Calculated properties

wolframite-type nickel tungstate, W_Ni[0] defect, 24 atoms per supercell by r2SCAN+rVV10 (remark: not the ground state) => calculated maximum gap around the Fermi energy 1.071 eV, calculated electronic gap between occupied and empty levels 0.000 eV [lab value: undoped NiWO4 (monoclinic wolframite, P2/c): band gap = 3.0 eV (powder, 300 K, optical absorption)]
Ga4SbAs3 (P-43m), neutral Sb vacancy, 32-atom cell by hybrid DFT (HSE06) => calculated maximum gap around the Fermi energy 0.701 eV, calculated electronic gap between occupied and empty levels 0.000 eV, net spin magnetisation per cell 1 μB, highest spin magnetic moment among all atomic sites 0.026 μB [lab value: GaAs0.75Sb0.25 (alloy, F-43m): band gap = 1.08 eV (film, 300 K, photoemission)]
Ba2TiSnO6 (Amm2, #38), V_O[0] defect (next to 1 Sn and 1 Ti), 40 atoms per supercell by PBEsol0 => calculated maximum gap around the Fermi energy 3.139 eV, calculated electronic gap between occupied and empty levels 3.139 eV
Cd6SSe5 (Cm, #8), V_Se[0] defect (site 5 of 5), 24 atoms per supercell by HSE06@PBE => calculated maximum gap around the Fermi energy 1.721 eV, calculated electronic gap between occupied and empty levels 1.721 eV